- LaCO [C2/m], (010) face, 7.9 Å thick film: DFT-r2SCAN surface energy 0.9 J/m2
- CoTe [P4/nmm], sheet, 3 layers: r²SCAN+rVV10 density of states within about 0.2 eV of the Fermi level 0.914 states/eV per atom
- Pt2Pd7 [P-31m], (11-20) surface, 9.5 Å film: TM work function 5.1 eV
- H4CoO2Br2 [C2/m]: DFT-HSE06 computed gap between filled and empty levels 3.998 eV, largest spin moment on one atom 2.676 μB
- GaAl3Sb4 [P3m1], cadmium dopant on a gallium site (CdGa), substituted fraction x = 1/4: DFT (LDA) (remark: doubtful: it includes the strain energy of another functional's geometry) substitution energy 0.7 eV
- Li2ZrO3 [Cmmm], (010) surface, 4.7 Å film: DFT-r2SCAN electron affinity 1.9 eV
- YAgSe2 [P212121], (001) face, 13.6 Å thick film: EV93 ionization energy 5.5 eV
- NbFe2Pd [P4/mmm]: BEEF-vdW density of states within about 0.4 eV of the Fermi level 0.752 states/eV per atom, spin polarisation near the Fermi level -80.19 %, largest spin moment on one atom 1.892 μB
- FeNiB2 [P21/m], (010) face, 6.0 Å thick film: MACE-MPA-0 (machine-learned potential) surface energy 2.5 J/m2
- dicobalt diphosphate (Co2P2O7) [P21/c], (010) face, 14.5 Å thick film: HISS (remark: not the ground state) largest spin moment on one atom 2.740 μB
- wurtzite HgSe [P63mc]: DFT-PBEsol (remark: doubtful: two programs disagree under PBEsol) volume 29 Å³/atom; vs experiment: HgSe (F-43m): volume = 28.07 Å³/atom (diffraction)
- AgCuAlInTe4 [I-4]: DFT-PBEsol bulk modulus 51 GPa
- Al4TiGeO10 [Amm2], selenium dopant on an oxygen site (SeO) (next to 2 Al and 1 Ti), substituted fraction x = 1/30: r²SCAN+D3(BJ) computed widest gap near the Fermi level 2.473 eV, computed gap between filled and empty levels 2.473 eV
- Ba2Ta2O7 [Cmcm], cesium dopant on a barium site (CsBa) (12-fold site), substituted fraction x = 1/8: DFT (LDA) (remark: doubtful: it includes the strain energy of another functional's geometry) substitution energy 5.6 eV
- RuRh2Ga3 [P-3m1], (10-10) surface, 11.0 Å film: DFT-HSE06 work function 4.5 eV
- La2CuAl6Si4 [R-3m], (10-11) face, 10.8 Å thick film: DFT-PBEsol surface energy 1.2 J/m2
- NiTa2S6, neutral tantalum vacancy defect (VTa) in a sheet, supercell size: 27 atoms: DFT-HSE06 density of states within about 0.4 eV of the Fermi level 0.128 states/eV per atom
- SrMg8Zn4 [C2/m]: MS-PBEl (remark: doubtful) density of states within about 0.4 eV of the Fermi level 0.378 states/eV per atom
- Sc5Al3 [I4/mmm], (100) face, 10.9 Å thick film: rMS-RPBEl (remark: doubtful: it includes the strain energy of another functional's geometry) surface energy 1.2 J/m2
- Mg2Au3Cu [Cmmm]: PET-MAD-S 1.6 (machine-learned potential) (remark: without LO-TO splitting) highest zone-center phonon frequency 291 cm-1
- Rb2TaSCl5 [I4mm]: SCAN+rVV10 computed widest gap near the Fermi level 2.551 eV, computed gap between filled and empty levels 2.551 eV
- CaPd2SiP [I4mm], (100) face, 8.2 Å thick film: DFT-PBEsol density of states within about 0.2 eV of the Fermi level 0.512 states/eV per atom
- SrTiN2 [P4/nmm], (100) face, 17.3 Å thick film: r²SCAN+SOC electron affinity 2.1 eV
- Sc2GeO5 [C2/c], neutral oxygen vacancy defect (VO) (site 5 of 8), 48-atom host supercell, chemical potentials taken from the elemental phases: DFT-HSE06 formation energy 4.4 eV
- monoclinic barium iridium trioxide [C2/m], tin dopant on an iridium site (SnIr) (site 2 of 4), substituted fraction x = 1/6: SOGGA density of states within about 0.4 eV of the Fermi level 0.434 states/eV per atom, spin polarisation near the Fermi level -13.08 %, net spin moment of the cell 2.402 μB, largest spin moment on one atom 0.386 μB
- BaPtGa2 [R-3m], (11-20) surface, 6.4 Å film: DFT-HSE06 (remark: doubtful) density of states within about 0.2 eV of the Fermi level 0.775 states/eV per atom
- Ru2B3 [P63/mmc]: HISS density of states within about 0.4 eV of the Fermi level 0.142 states/eV per atom
- CePdSb2 [P4/nmm], neutral antimony vacancy defect (VSb) (4-fold site), 32-atom host supercell, chemical potentials taken from the elemental phases: r²SCAN+SOC (remark: doubtful: it includes the strain energy of another functional's geometry) formation energy 2.2 eV
- BaMg2AgSi [I4mm]: DFT-PBEsol (remark: without LO-TO splitting) highest zone-center phonon frequency 282 cm-1
- delta-Pd2Al3 [P-3m1], Pb substituting for Pd, 5.56% Pb: DFT-HSE06 density of states within about 0.4 eV of the Fermi level 0.179 states/eV per atom
- Mg3RhCu2 [P4/mmm], (110) face, 4.4 Å thick film: HISS work function 3.4 eV
- ScZnCrO4 [Imma], neutral antisite zinc on the chromium sublattice (ZnCr), 28-atom host supercell, chemical potentials taken from the elemental phases: r²SCAN+rVV10 formation energy 3.1 eV